crystal  space group  case  functional  remark  result  experiment
ErPt (001)  Pnma, No. 62  -  r2SCAN  -  surface formation energy 1.35 J m⁻²  -
Ca2GaPbN  P21/m  -  r2SCAN  -  atomic volume 21.9 Å^3/atom  -
Zr3AlC2 MAX phase  P63/mmc  -  r2SCAN+rVV10  -  calculated band gap 0.00 eV  -
NiZn₂  P4/mmm, No. 123  -  r2SCAN  -  atomic volume 14.6 Å^3/atom  -
cesium dicyanamide (CsC₂N₃)  Pbcm, No. 57  -  r2SCAN  -  magnetic moment per atom 0.00 μB/atom  -
inverse spinel magnesium orthostannate (110)  Imma, No. 74  -  r2SCAN  -  VBM depth below vacuum 6.02 eV  -
AuGeTe  P-3m1  -  r2SCAN+rVV10  -  ρ 8.94 g/cm3; energy above the convex hull of competing phases 133 meV atom⁻¹; atomization energy per atom 3.38 eV atom⁻¹; DOS at E_F 0.46 per eV per atom  -
Ru₃Ir₅ (114)  I-4m2, No. 119  -  RPBE  on (114), next to Ir and Ru  activation barrier E_a for N₂(ads) dissociation calculated with the RPBE functional 2.26 eV; RPBE activation energy for N₂ dissociation from the gas phase 1.89 eV; dissociative chemisorption energy of N₂ with fragments on neighbouring sites at the RPBE level 0.87 eV; RPBE energy of the N₂ dissociation transition state relative to the gas-phase molecule and clean surface 1.886 eV  -
Nd₃IrSi₂  Pnma, No. 62  neutral V_Nd center, Nd-rich growth conditions  r2SCAN  -  formation energy 3.14 eV  -
monoclinic copper germanium sulfide  Cc, No. 9  -  HSEsol  -  calculated band gap 1.38 eV  band gap = 1.65 eV (powder, 295 K, quantum-efficiency edge)
PrPt3B  P4mm  (110) surface  r2SCAN  -  surface formation energy 1.47 J m⁻²  -
MgZn4Se5  I-4  (210) surface  r2SCAN  on (210), next to Se and Zn  DFT-r2SCAN reaction barrier for H₂ dissociation starting from the free molecule and clean surface 1.245 eV; DFT-r2SCAN reaction barrier for H₂ dissociation from the adsorbed molecular precursor 1.37 eV; E_TS(H₂ dissociation, r²SCAN) 1.25 eV; energy of dissociatively adsorbed H₂ with adjacent fragments, using the r²SCAN functional 1.19 eV  -
SrNiAl₄  Pmma, No. 51  -  r2SCAN  -  atomic volume 19.0 Å^3/atom  -
cubic ZrO2  Fm-3m  (110) surface  r2SCAN  perhaps lowered by a distortion  surface formation energy 1.33 J m⁻²  ZrO2 (monoclinic, P21/c): mean surface energy = 3.4 J/m² (surface enthalpy, anhydrous surface, averaged over facets, calorimetry on nanoparticles)
CdInPSe  R3m, No. 160  -  r2SCAN  -  ρ 5.15 g/cm3; energy above the convex hull of competing phases 19 meV atom⁻¹; atomization energy per atom 2.90 eV atom⁻¹  -
Li7Mg5  C2/m  -  r2SCAN+rVV10  -  modulus of rigidity 14 GPa; tensile modulus 36 GPa  -